We ran PET-OMAD-S (machine-learned potential) on Ag5PdSn2 [I4/mmm] (remark: doubtful: the cell and its end members may not have kept one structure) and found that its mixing enthalpy with respect to Pm-3m Pd3Sn and Pm-3m Ag3Sn is 14.97 meV per atom. We ran LDA on PdGaSn [F-43m, cubic] (remark: without LO-TO splitting) and found that its highest-frequency Γ mode without LO–TO splitting is 170 cm⁻¹. We ran HSE06 on SrYPtGa [Amm2, orthorhombic] (remark: without LO-TO splitting) and found that its highest-frequency Γ mode without LO–TO splitting is 169 cm⁻¹. When Co2N [Pnnm] is calculated with PBEsol+DMFT, the largest long-lived d-shell local moment in the paramagnetic state is 0.302 Bohr magnetons, the largest instantaneous d-shell moment m_inst is 1.548 Bohr magnetons and the QP mass enhancement is 1.648. When AgCdCl3 [C2/m, monoclinic] is calculated with PET-OMAD-S (machine-learned potential), the formation enthalpy is -0.83 eV atom⁻¹. We ran HSE06+D3(BJ) on Lu2In2Se5S [Cm, monoclinic] and found that its volume is 26.3 A^3/atom. When Fe3Co4Ge2 [P-3m1, trigonal] is calculated with HSE06 (remark: doubtful), the formation enthalpy is -0.31 eV atom⁻¹. When La2Cu [Pnnm, orthorhombic] is calculated with BLYP, the formation enthalpy is 0.02 eV atom⁻¹. We ran PET-OMat-S (machine-learned potential) on LaIrNi [P-6m2] and found that its Hill-averaged shear modulus GH is 34.97 GPa, its polycrystalline Young's modulus (Hill) is 94.88 GPa, its single-crystal elastic constant C11 is 205.7 GPa, its single-crystal elastic constant C12 is 123.9 GPa, its single-crystal elastic constant C13 is 62.32 GPa and its single-crystal elastic constant C33 is 134.0 GPa. When Ru2RhNiAl4 [Pmm2] (-3% uniaxial strain along [100]) is calculated with optB86b-vdW (remark: doubtful: the average over energy may be far from the value at the Fermi level itself, and can even change the other way), the mean density of states in a window of roughly ±0.2 eV centred on EF is 0.272 states/eV per atom. When In3Ga3AlAs7 [R3m, rhombohedral] is calculated with PBEsol, the formation enthalpy is -0.25 eV atom⁻¹. We ran PBEsol on KLi6PO6 [R-3m, rhombohedral] and found that its single-crystal elastic constant C13 is 47.97 GPa, its single-crystal elastic constant C33 is 235.4 GPa, its single-crystal elastic constant C44 is 73.22 GPa, its Hill-averaged Poisson ratio is 0.236, its aggregate compressional wave velocity VP is 8.304 km/s and its polycrystalline shear wave velocity is 4.880 km/s. We ran SevenNet-0+D3(BJ) (machine-learned potential) on BiTeF [P3m1, trigonal] (+1.6% uniaxial strain along [11-20]) (remark: doubtful: it relaxed to a cell whose proportions differ from the given one's by over 8%; without LO-TO splitting) and found that its highest-frequency Γ mode without LO–TO splitting is 171 cm⁻¹. When Sc2Te3 [R-3c, rhombohedral] is calculated with DD-r2SCANH+SOC, the calculated lowest direct bandgap is 0.842 eV. We ran rVV10 on YbOCl [R-3m, rhombohedral] (remark: 4f levels left out) and found that its mean density of states in a window of roughly ±0.2 eV centred on EF is 3.995 states/eV per atom. When Ra4Sr2Se5S [C2/m] is calculated with PBEsol, the volume is 35.0 A^3/atom. When Cu2MnGeS4 [I-4, tetragonal] is calculated with HSE06, the formation enthalpy is -0.64 eV atom⁻¹. When Rb2VCl3F [Immm, orthorhombic] (+2.4% uniaxial strain along [001], other dimensions held) is calculated with HSE06 (remark: not the ground state), the net magnetization is 0.43 μB per atom. We ran PBEsol on Rb2KTeH [P4/mmm, tetragonal] (+1% uniaxial strain along [100]) and found that its strain energy Es is 0.327 meV per atom and its uniaxial stress σ (positive in tension) is 0.319 GPa. We ran r²SCAN on GaAlP2 [R3m] (+0.75% biaxial strain in the (0001) plane) (remark: without LO-TO splitting) and found that its highest-frequency Γ mode without LO–TO splitting is 436 cm⁻¹. When α-Ta2C (+2.4% shear strain between [11-20] and [1-100]) is calculated with HSE06, the lowest q = 0 optical phonon frequency ν_opt (minus sign if imaginary) is 126.4 cm⁻¹. When PbSn5S6 [C2/m, monoclinic] is calculated with HSE06, the formation enthalpy is -0.38 eV atom⁻¹. When Ba2SrIn2 [P-3m1] is calculated with AM05, the formation enthalpy is -0.31 eV atom⁻¹. We ran r²SCAN on MgSc2Ga [Fm-3m, cubic] and found that its formation enthalpy is -0.39 eV atom⁻¹. When GaAlB3N5 [R3m, rhombohedral] (at 20 GPa) is calculated with r²SCAN, the calculated band gap is 2.68 eV. We ran PBEsol on Cs2WO2S2 [C2/c, monoclinic] and found that its average electronic part of the relative permittivity is 3.336 and its static refractive index n(0) averaged over directions is 1.826. When CdBeSSe [Pmn21] is calculated with r2SCAN+D4, the average electronic part of the relative permittivity is 5.625 and the static refractive index n(0) averaged over directions is 2.372. When NaCaAlH6 [F-43m] is calculated with rSCAN, the harmonic mean of the directional hole effective masses is 0.560 m0. When TiNbPt6 [P4/mmm, tetragonal] is calculated with PBEsol, the single-crystal elastic constant C33 is 387.3 GPa, the single-crystal elastic constant C44 is 127.5 GPa, the Hill-averaged Poisson ratio is 0.324, the aggregate compressional wave velocity VP is 4.818 km/s, the polycrystalline shear wave velocity is 2.460 km/s and the θD from the mean sound velocity is 331.7 K. When unstrained ScFeO3 (R3c) is measured, the ordered moment is 3.71 μB (for Fe, 5 K, neutron powder diffraction). When ScFeO3 [Amm2, orthorhombic] (on the lattice of TiFeO3) is calculated with optB88-vdW, the mean density of states in a window of roughly ±0.2 eV centred on EF is 0.454 states/eV per atom, the spin polarization near the Fermi level is -66.42 % and the highest spin moment of any atom is 3.219 Bohr magnetons. When RuIr5 [Cmmm] (+2% biaxial strain in the (001) plane) is calculated with SevenNet-l3i5 (machine-learned potential), the lowest q = 0 optical phonon frequency ν_opt (minus sign if imaginary) is 73.29 cm⁻¹. We ran r²SCAN on Mg3HgTe4 [P-43m, cubic] (remark: without LO-TO splitting) and found that its highest-frequency Γ mode without LO–TO splitting is 266 cm⁻¹.